| Crystal | Space group | System | experiment | Functional | Result |
|---|---|---|---|---|---|
| Ruddlesden-Popper strontium orthostannate | I4/mmm | - | a = 4.037, c = 12.53 Å (K2MgF4 type) | r2SCAN | unit cell dimension a 4.063 Å; c 12.66 Å; mass per unit volume 5.690 g/cc; average nearest-neighbour interatomic distance 2.150 Å; minimum first-shell distance around Sn 2.031 Å; longest Sn–neighbour distance in the first coordination sphere 2.066 Å |
| SrIn2Ag | P4/mmm | -1.5% uniaxial strain along [100] | - | PBEsol | min. optical phonon freq. at Γ (imag. as negative) 72.55 cm-1 |
| tetradymite-type Sb2SeTe2 | - | +1.5% biaxial strain parallel to (0001) | - | PBE+D3(BJ) | lattice strain perpendicular to the (0001) planes -1.643 % |
| NbFe2Al | Fm-3m | same cell size and shape as VFe2Al | - | PBEsol | largest atomic spin magnetic moment 0.000 μB |
| InP | P63/mmc | - | InP (F-43m): volume = 25.03 Å³/atom (diffraction) | GFN1-xTB (tight binding) | mean atomic volume 20.6 A^3/atom |
| silicon carbide | R-3m | - | SiC (β, cubic, F-43m): formation enthalpy = -65.3 kJ/mol (298 K) | PET-OMat-S (machine-learned potential) | formation energy from the elements 0.04 eV/atom |
| SnZnSe2 | R-3m | - | - | PET-MAD-S 1.6 (machine-learned potential) | bulk modulus B_0 63 GPa |
| GeHf5N8 | I-4 | -1% biaxial strain in the (001) plane | - | TPSS | calculated lowest direct band-gap energy E_dir 1.756 eV |
| LiRhIn2 | Fm-3m | - | - | PET-OMat-S (machine-learned potential) | isotropic aggregate V_P 3.963 km/s; transverse sound velocity v_t of the polycrystalline aggregate 1.960 km/s; Debye temperature from elastic constants 252.9 K |
| c-boron nitride | - | - | BN (hexagonal (h-BN), P63/mmc): smallest direct gap = 6.45 eV (film, doped, 300 K, photocurrent excitation spectroscopy) | rev-vdW-DF2 | calculated lowest direct band-gap energy E_dir 8.876 eV |
| AlVO3 | Pm-3m | - | - | PBEsol | net magnetic moment μ 0.40 μB/atom |
| CaCdHg6S8 | P-42m | at 8 GPa | - | PBEsol | calculated electronic band gap 0.49 eV |